According to r²SCAN, ZrTa2N4 (Cmcm) has a mass density of 10.80 g cm⁻³, a formation energy ΔE_cp relative to the most competing phases of 34 meV per atom, a cohesion energy of 7.24 eV per atom and a density of states at the Fermi energy of 0.43 per eV per atom.
At the r²SCAN level, SrLa3Al4O12 (P4/mmm) (remark: the magnetic order is undecided) shows a net magnetic moment μ of 0.05 Bohr magnetons per atom.
According to HSEsol, LaAlF6 (R-3m) has a net magnetic moment μ of 0.00 Bohr magnetons per atom.
According to r²SCAN, KNaB2Te2O10 (Pna21) has a cell volume per atom of 11.8 Å3/atom.
According to r²SCAN, Ca7Zn4Ge6 (Cmmm) has a mass density of 4.06 g cm⁻³, a formation energy ΔE_cp relative to the most competing phases of 34 meV per atom, a cohesion energy of 3.20 eV per atom and a density of states at the Fermi energy of 0.25 per eV per atom.
At the r²SCAN level, the (112) surface of LiSc5Hf2(AsO4)8 (I-42m) shows a surface formation energy of 0.99 J m-2.
According to r2SCAN+U+rVV10, Ca4Ni3O8(O2)2 (P-1) has a formation energy of -1.74 eV per atom.
At the r2SCAN+rVV10 level, BaMn2Sb2 (I4/mmm) shows a maximum on-site magnetic moment of 4.13 Bohr magnetons, a net magnetization of 0.00 T and a magnetic energy difference ΔE = E_other − E_FM (lowest-energy other order) of -308 meV per magnetic atom. As measured, BaMn2Sb2 (I4/mmm) has an ordered moment of 3.83 μB (for Mn, at 6 K, by neutron diffraction, on a single crystal).